Q: What does DFT (LDA) give for thortveitite-type In2Ge2O7 [C2/m]?
A: The calculated direct band gap is 1.841 eV.
Experimentally, it has a band gap of 4.43 eV.

Task: estimate the LAK result for Si.
Answer: calculated direct band gap 2.966 eV
In the lab, it shows a smallest direct gap of 3.37 eV (0 K, at Gamma point).

Q: What does PBE+D3(BJ) give for the (112̄0) surface of hexagonal LaH₂F [P6/mmm, No. 191] (4.1-Å-thick slab)?
A: The calculated direct band gap is 3.258 eV.

Task: estimate the HSE06@PBE result for a (100) film of HfO2 (about 10 Å thick, with S for the outermost O).
Answer: calculated direct band gap 2.627 eV

Task: estimate the HSE06@PBE result for the (001) surface of monoclinic Ge₄Si [C2/m, No. 12] (slab thickness 5.5 Å, H-passivated).
Answer: calculated direct band gap 2.757 eV
When Si0.2Ge0.8 (hexagonal (lonsdaleite, 2H) random alloy, P63/mmc) is measured, the band gap is 0.57 eV (nanostructure, 4 K, photoluminescence).

Q: What does HSE06@PBE give for the (001) surface of α-cristobalite GeO₂ [P4₁2₁2, No. 92] (5.4-Å-thick slab)?
A: The calculated direct band gap is 3.812 eV.
Measurements on bulk GeO2 (rutile, P42/mnm) find a band gap of 4.68 eV.

Q: What does PW91 give for the (112̄0) surface of rhombohedral GeTe (8.3-Å-thick slab)?
A: The calculated direct band gap is 0.724 eV.

Q: What does PBE0@PBE give for zinc-blende AlP?
A: The calculated direct band gap is 4.819 eV.
Experiment gives it a smallest direct gap of 3.62 eV (zincblende, 298 K).

Task: estimate the HSE06@PBE result for the (100) surface of SrHBr [P4/nmm] (12.5 Å film).
Answer: calculated direct band gap 4.725 eV

Task: estimate the hybrid DFT (HSE06) result for the (112̄0) surface of AlN (6.3-Å-thick slab).
Answer: calculated direct band gap 3.963 eV
Experiment gives bulk AlN (wurtzite, P63mc) a band gap of 6.2 eV (300 K, direct).

Q: What does LAK give for rhombohedral GaAlN₂ [R3m, No. 160]?
A: The calculated direct band gap is 3.636 eV.

Task: estimate the HSE06+D3(BJ)-ATM result for the (112̄0) surface of rhombohedral InGaZnO₄ [R3m, No. 160] (5.0-Å-thick slab).
Answer: calculated direct band gap 2.613 eV
Measurements on bulk InGaZnO4 (R-3m) find a band gap of 3.5 eV (single crystal).